{"compound": "Ba₃Mg₄Sn₄", "space_group": "Immm, no. 71", "method": "r2SCAN", "atomic volume [Å³/atom]": 30.8}
{"compound": "C8H6Cl4CuN4", "space_group": "P21/c", "method": "r2SCAN+rVV10", "atomic volume [Å³/atom]": 12.3, "measured": "volume = 12.70 Å³/atom (123 K, diffraction)"}
{"compound": "Sn6SbTe3S2", "space_group": "C2/m", "method": "r2SCAN+rVV10", "atomic volume [Å³/atom]": 28.4}
{"compound": "Pb₄ScTa₃O₁₃", "space_group": "R3m, no. 160", "method": "r2SCAN", "atomic volume [Å³/atom]": 14.3}
{"compound": "Sc₃ZrAs₄", "space_group": "Cmmm, no. 65", "method": "r2SCAN", "atomic volume [Å³/atom]": 20.4}
{"compound": "Dy₂OS₂", "space_group": "Pnma, no. 62", "method": "r2SCAN", "atomic volume [Å³/atom]": 19.8, "measured": "volume = 19.77 Å³/atom (diffraction)"}
{"compound": "MnRhPt₃", "space_group": "Cmcm, no. 63", "method": "r2SCAN", "atomic volume [Å³/atom]": 14.7}
{"compound": "Mo5CrSi2", "space_group": "P-4m2", "method": "r2SCAN", "atomic volume [Å³/atom]": 14.2}
{"compound": "Ba2SrWO6", "space_group": "I4/m", "method": "r2SCAN", "atomic volume [Å³/atom]": 15.8}
{"compound": "C₁₄H₁₂CuN₂O₁₀", "space_group": "P1̄, no. 2", "method": "r2SCAN+rVV10", "atomic volume [Å³/atom]": 9.4}
{"compound": "Ca₂AgGa₃", "space_group": "Fmmm, no. 69", "method": "r2SCAN", "atomic volume [Å³/atom]": 21.9}
{"compound": "Co₃RhAl₄", "space_group": "P4/mmm, no. 123", "method": "r2SCAN", "atomic volume [Å³/atom]": 11.8}
{"compound": "CuSbOSe", "space_group": "Aem2", "method": "r2SCAN", "atomic volume [Å³/atom]": 17.9}
{"compound": "Pr₃NdZr₄O₁₄", "space_group": "R3̄m, no. 166", "method": "r2SCAN", "atomic volume [Å³/atom]": 14.1}
{"compound": "RbBePaSe₄", "space_group": "P2₁/m, no. 11", "method": "r2SCAN+rVV10", "atomic volume [Å³/atom]": 26.4}
{"compound": "C₂H₈NO₂P", "space_group": "P2₁/c, no. 14", "method": "r2SCAN+rVV10", "atomic volume [Å³/atom]": 8.2}
{"compound": "K₄Na₂Pd(HIO₆)₂·8H₂O", "space_group": "P1̄, no. 2", "method": "r2SCAN", "atomic volume [Å³/atom]": 10.8, "measured": "volume = 10.75 Å³/atom (diffraction)"}
{"compound": "MnSe", "space_group": "R3̄m, no. 166", "method": "r2SCAN", "atomic volume [Å³/atom]": 19.8, "measured": "MnSe (P63mc): volume = 24.70 Å³/atom (diffraction)"}
{"compound": "Mg₂SnTa₂O₈", "space_group": "C2/c, no. 15", "method": "r2SCAN", "atomic volume [Å³/atom]": 12.5}
{"compound": "Ca₂AcNbN₄", "space_group": "Pmn2₁, no. 31", "method": "r2SCAN", "atomic volume [Å³/atom]": 18.3}
{"compound": "TlMn₂S₄", "space_group": "P2/m, no. 10", "method": "r2SCAN", "atomic volume [Å³/atom]": 22.7}
{"compound": "YScMgGa", "space_group": "F-43m", "method": "r2SCAN", "atomic volume [Å³/atom]": 22.3}
{"compound": "Sc₂Cu₄Ga₃", "space_group": "Cmce, no. 64", "method": "r2SCAN", "atomic volume [Å³/atom]": 15.2}
{"compound": "Cs2Na3Br5", "space_group": "C2/m", "method": "r2SCAN+rVV10", "atomic volume [Å³/atom]": 34.0}